Computed values

[PBEsol] Fr3HCl2 (P-3m1): theoretical band-gap energy = 2.57 eV
[BEEF-vdW] Ag5CoAl4 (P4/mmm), on the lattice of Ir5CoAl4: magnetic moment per atom = 0.13 μB/atom
[r²SCAN] InGaAl5Sb7 (R3m): unit-cell edge length a = 4.400 angstrom, unit cell dimension c = 75.52 angstrom, mass density = 4.609 g/cm^3, mean nearest-neighbour distance = 2.679 angstrom
[LDA] C14H14Cl2HgN2O (P-1), at p = 3 GPa: volume = 8.8 Å³ per atom [lab value: C14H14Cl2HgN2O (P-1) at ambient pressure: volume 11.55 Å³/atom (293 K, diffraction)]
[PBEsol] Ni4PdPtFe2 (P4/mmm): unit-cell edge length a = 3.633 angstrom, unit cell dimension c = 7.197 angstrom, mass density = 11.33 g/cm^3, mean nearest-neighbour distance = 2.556 angstrom
[r²SCAN+rVV10] SiH4 (I-43m), (111) plane strained biaxially by -0.8%: theoretical band-gap energy = 7.15 eV
[r²SCAN+D3(BJ)] Bi4Sb2Se3 (P-3m1): electron effective mass m* = 0.09 m₀
[HSE06] Ni6Pd2FeMn3 (Pmm2): theoretical band-gap energy = 0.00 eV